Simulation summary

Compound	Symmetry	Theory	Calculated bandgap [eV]	experiment
MgCd3Te4	R3m	HSE06 hybrid DFT	1.86	-
RbNaHfF6	P4/nmm, No. 129	DFT (PBEsol)	7.24	-
V5Ir3	P-4m2, No. 115	r2SCAN meta-GGA	0.00	-
K2TiAs2	Ibam, No. 72	DFT (PBE)	0.35	-
Ra2TiPoO6	Fm-3m, No. 225	r2SCANh	3.23	-
BaMn2O(PO4)2	C2, No. 5	r2SCAN+U	1.76	-
LiRaTeF	P4/nmm	HSE06 hybrid DFT	3.41	-
cesium lead trifluoride (CsPbF3)	R3c, No. 161	DD-r2SCANH with spin-orbit coupling	5.50	-
Mo2Be10C7	P-3m1, No. 164	r2SCAN meta-GGA	0.17	-
cadmium titanium oxide (CdTiO3)	P21/c, No. 14	HSE06 hybrid DFT	4.38	CdTiO3 (Pnma): band gap = 2.8 eV (powder, diffuse reflectance)
Tl2CdSiTe4	I-42m	HSEsol	0.93	-
BOBr	P63/m, No. 176	HSE06 hybrid DFT	6.23	-
Li5Cu3S4	P-43m, No. 215	DD-r2SCANH with spin-orbit coupling	3.29	-
Na2BaHfSi2O8	P-3, No. 147	HSE06 hybrid DFT	5.98	-
RaBaTh2O6	Fm-3m, No. 225	HSE06 hybrid DFT	4.49	-
Ba5Bi2O9Cl2	R32, No. 155	an optimally tuned hybrid with spin-orbit coupling	2.59	-
GdBrCl	R3m, No. 160	HSE06+D3	1.10	-
Rh2VIn	Fm-3m	DFT (PBE)	0.00	-
beta-calcium nitride	-	HSE06 hybrid DFT	1.74	Ca3N2 (α, anti-bixbyite, Ia-3): band gap = 1.55 eV
BiGa(BO3)2	C2, No. 5	HSE06 hybrid DFT	5.56	-
elpasolite Cs2NaCeF6	-	r2SCAN meta-GGA	1.43	-
Li2ZrI6	R-3, No. 148	HSE06+D3	2.45	-
Tl2CdSnTe4	I-42m, No. 121	HSE06 hybrid DFT	0.99	-
CaP	P-62m	HSE06 hybrid DFT	1.00	-